* trigonal AlN<sub>2</sub>Sc (P3m1), under 12 GPa pressure: GW (G₀W₀@PBEsol) calculated band gap E<sub>g</sub> 4.52 eV
* orthorhombic CMnNb (Pnc2): PBE calculated band gap E<sub>g</sub> 0.00 eV
* orthorhombic CoH<sub>3</sub>Zr (Cmcm), AFM, alternating (001) planes: vdW-DF2 calculated band gap E<sub>g</sub> 0.00 eV
* monoclinic Nb<sub>2</sub>S<sub>7</sub>Sr<sub>3</sub> (C2/m), under 1 GPa pressure: PBEsol calculated band gap E<sub>g</sub> 0.00 eV
* trigonal GePtS<sub>2</sub>Se<sub>2</sub> (P3m1), (0001) biaxial strain, ε = +3%: PBE+D3(BJ) calculated band gap E<sub>g</sub> 0.00 eV
* cubic Mg<sub>4</sub>O<sub>7</sub>Te (F-43m): HSE06@PBE calculated band gap E<sub>g</sub> 2.45 eV
* cubic CsGaO<sub>2</sub> (Fd-3m): PBEsol calculated band gap E<sub>g</sub> 3.06 eV
* HfGe2TiO8 (Cmmm): r2SCAN calculated band gap E<sub>g</sub> 1.84 eV
* W3MoS2Se6 (P3m1), -1.6% biaxial strain in the (0001) plane: PBE+D3(BJ) calculated band gap E<sub>g</sub> 0.57 eV
* ZrSe2 (P-3m1): HSE06 (remark: doubtful: the step to a band edge, which was taken from another method's bands, may not hold here) calculated band gap E<sub>g</sub> 0.63 eV; vs experiment: band gap = 1.18 eV
* monoclinic Ge<sub>4</sub>HfO<sub>16</sub>Si<sub>2</sub>Sn (C2/m), under +1.5% shear between [001] and [010]: HSE06@PBE calculated band gap E<sub>g</sub> 4.02 eV
* cubic perovskite calcium hafnate (Pm-3m): HSE06@PBE calculated band gap E<sub>g</sub> 5.37 eV
* trigonal titanium dioxide (TiO<sub>2</sub>) (P3<sub>2</sub>21): HSE06 calculated band gap E<sub>g</sub> 5.05 eV; vs experiment: TiO2 (phase not stated): band gap = 3.1 eV (298 K)
* monoclinic AlAs<sub>2</sub>Ga<sub>4</sub>InP<sub>4</sub> (Cm), (100) biaxial strain, ε = +2%: HSE06 calculated band gap E<sub>g</sub> 1.69 eV
* calcite-type strontium carbonate, +1.5% [1-100] uniaxial strain: r2SCAN calculated band gap E<sub>g</sub> 5.33 eV
* orthorhombic Cu<sub>6</sub>GaPb (Pmm2): r2SCAN calculated band gap E<sub>g</sub> 0.00 eV
* tetragonal O<sub>6</sub>SnSr<sub>2</sub>Ti (I4/m), under 8 GPa pressure: LDA calculated band gap E<sub>g</sub> 3.33 eV
* monoclinic Ge<sub>2</sub>Si<sub>3</sub> (Cm): RPBE calculated band gap E<sub>g</sub> 0.60 eV
* GaAlN2 (P3m1), +2% uniaxial strain along [0001], other dimensions held: GW (G₀W₀@PBE) calculated band gap E<sub>g</sub> 3.89 eV
* wurtzite CdS (P63mc), -2.4% biaxial strain in the (0001) plane: HSE06@PBE calculated band gap E<sub>g</sub> 1.95 eV; vs experiment: unstrained CdS (P63mc): band gap = 2.42 eV
* cubic AgCu<sub>2</sub>Sn (F-43m), in the unit cell of AgCu<sub>2</sub>Ga: r2SCAN+rVV10 calculated band gap E<sub>g</sub> 0.00 eV
* tetragonal lead scandium niobate (Pb<sub>2</sub>ScNbO<sub>6</sub>) (P4/mmm): r2SCAN+rVV10 calculated band gap E<sub>g</sub> 1.76 eV; vs experiment: Pb2ScNbO6 (alloy, Pm-3m): band gap = 3.2 eV (optical absorption edge)
* orthorhombic GeO<sub>6</sub>PbSiSr (Pmmm), (001) biaxial strain, ε = +1.5%: PBEsol calculated band gap E<sub>g</sub> 0.25 eV
* rhombohedral GeSi<sub>3</sub> (R3m), under 3 GPa pressure: GFN1-xTB (tight binding) calculated band gap E<sub>g</sub> 0.27 eV